Measurements on CdAl2S4 (Fd-3m) find a density of 3.65 g/cm³ (spinel, phase made at high pressure). We ran r2SCAN+rVV10 on spinel CdAl2S4 and found that its mass per unit volume is 3.61 g/cc, its E_compound − E_competing phases is -26 meV/atom and its cohesive energy is 4.17 eV per atom.
When AgC3O5N5 (P2_1/c, no. 14) is calculated with DFT-r2SCAN, the net magnetization is 0.00 μB per atom.
When K2C2O4 (Pbam, no. 55) is calculated with DFT-HSE06, the calculated bandgap is 4.43 eV.
We ran RPBE on the (012) surface of Pd4GeSb (Pnma) and found that its surface energy is 0.74 J/m^2.
We ran DFT-r2SCAN on RuIr5 (Cmmm) and found that its ΔH_f is -0.04 eV per atom.
When Mg4Hg11CrSe16 (I-42m) is calculated with r2SCAN+rVV10 (remark: the magnetic order is undecided), the largest atomic magnetic moment is 3.42 Bohr magnetons, the saturation magnetization is 0.05 T and the energy change from FM to the most stable non-FM ordering is 1 meV per magnetic atom.
We ran DFT-r2SCAN on a (310) slab of copper palladium sulfide (CuPd5S8) (F-43m, no. 216) and found that its work function is 5.44 eV.
When a (0001) slab of rubidium gold sulfide (Rb4AuS) (R-3m, no. 166) is calculated with the study of adsorption in HSE06 (starting from r2SCAN+rVV10's structures), the HSE06 adsorption energy of CO is -0.11 eV.
When silver hafnium fluoride (Ag3Hf2F14) (P-1, no. 2) is calculated with DFT-r2SCAN, the bulk modulus B is 38 GPa.
When intermetallic NiAuIn2 (P-3m1, no. 164) is calculated with DFT-r2SCAN, the mass per unit volume is 10.22 g/cc, the E_compound − E_competing phases is 30 meV/atom and the D(E_F) is 0.40 per eV per atom.
We ran r2SCAN+rVV10 on a (31-1) slab of U2C2Se (C2/c, no. 15) and found that its work function is 3.23 eV.
When lanthanum yttrium telluride (LaYTe3) (Fddd, no. 70) (carriers: holes) is calculated with HSE06 with spin-orbit coupling where it matters, averaged at 300 K, over all directions, the average hole effective mass (HSE06) is 0.47 m₀.
When a (10-11) slab of Ag2Zn(CO3)2 (R-3, no. 148) is calculated with DFT-r2SCAN, the surface energy is 0.51 J/m^2.
We ran DFT-PBEsol on niobium silicide (NbSi) (Cmcm, no. 63) and found that its mass per unit volume is 6.64 g/cc, its E_compound − E_competing phases is 59 meV/atom and its D(E_F) is 0.56 per eV per atom.
We ran DFT-r2SCAN on the (21-31) surface of SrAu5 (P6/mmm) and found that its work function is 4.17 eV.
We ran DFT-r2SCAN on lithium samarium copper phosphide (LiSmCu2P2) (P-3m1, no. 164) (remark: 4f moments left out) and found that its net magnetization is 0.00 μB per atom.
In experiments on Au(SeO3)Cl (P-1), the volume is 17.79 Å³/atom (diffraction). When Au(SeO3)Cl (P-1) is calculated with r2SCAN+rVV10, the average volume per atom is 17.5 Å³/atom.
When Zn16Si7CO40 (Cm, no. 8) is calculated with DFT-HSE06, the calculated bandgap is 4.44 eV.
We ran r2SCANh on lanthanum bismuth indium oxide (LaBi7In8O24) (P1, no. 1) and found that its average volume per atom is 14.0 Å³/atom.
When a neutral O vacancy in BaGdCuO2(BO3) (P4bm) is calculated with DFT-r2SCAN, the vacancy-induced change in total magnetic moment is 0.00 Bohr magnetons.
We ran DFT-r2SCAN on YNbN2 (P63/mmc) and found that its elongation of the equilibrium crystal shape is 1.24, its flatness of the equilibrium crystal shape is 1, its ⟨γ⟩_Wulff is 2.01 J/m^2, its E_f of a 5 nm nanoparticle is -1.452 eV per atom and its particle sphericity from the Wulff construction is 0.94.
When a (100) slab of AgSbS (Pnma, no. 62) is calculated with r2SCAN+rVV10, the ionisation energy is 4.83 eV.
When intermetallic Pd4Au3 (Immm, no. 71) is calculated with DFT-r2SCAN, the r²SCAN relative adsorption energy ΔΔE_ads(OH − OOH) is -3.19 eV.
As measured, CaSnO3 (Pnma) has a density of 5.572 g/cm³ (perovskite type, X-ray cell volume). We ran r2SCAN+rVV10 on perovskite CaSnO3 and found that its mass per unit volume is 5.60 g/cc, its E_compound − E_competing phases is -31 meV/atom and its cohesive energy is 5.42 eV per atom.
When ScNb2O6 (P21/c) is calculated with DFT-r2SCAN (remark: the magnetic order is undecided), the largest atomic magnetic moment is 0.22 Bohr magnetons, the saturation magnetization is 0.10 T, the abs(P(E_F)) is 70 % and the energy change from FM to the most stable non-FM ordering is 2 meV per magnetic atom.
We ran DFT-r2SCAN on a (001) slab of RbBiSiS4 (P2_1/c, no. 14) and found that its ionisation energy is 4.26 eV.
We ran DFT-r2SCAN on a (120) slab of BaHgGeTe4 (Ama2, no. 40) (remark: perhaps lowered by a distortion) and found that its surface energy is 0.33 J/m^2.
When intermetallic WRu3 (P6_3/mmc, no. 194) is calculated with DFT-r2SCAN, the average volume per atom is 14.1 Å³/atom.
When a neutral O vacancy in K2Pb2Ge2O7 (P-3) is calculated with DFT-r2SCAN, the vacancy-induced change in total magnetic moment is 0.00 Bohr magnetons.
We ran DFT-r2SCAN on interstitial F in Ti2GeSi3 (Pmmn) and found that its binding energy of a single interstitial F atom is 0.07 eV, its excess volume of the cell with one added F atom over the pristine cell is 17.3 Å³ and its ΔM_tot of the cell on adding one F atom is 0.00 Bohr magnetons.
We ran DFT-r2SCAN on intermetallic Li3Pt (Fm-3m, no. 225) and found that its mass per unit volume is 6.52 g/cc, its E_compound − E_competing phases is 23 meV/atom, its cohesive energy is 3.01 eV per atom and its D(E_F) is 0.30 per eV per atom.
When CaGeN2 (I-42d) is calculated with DFT-HSE06, the calculated bandgap is 4.04 eV.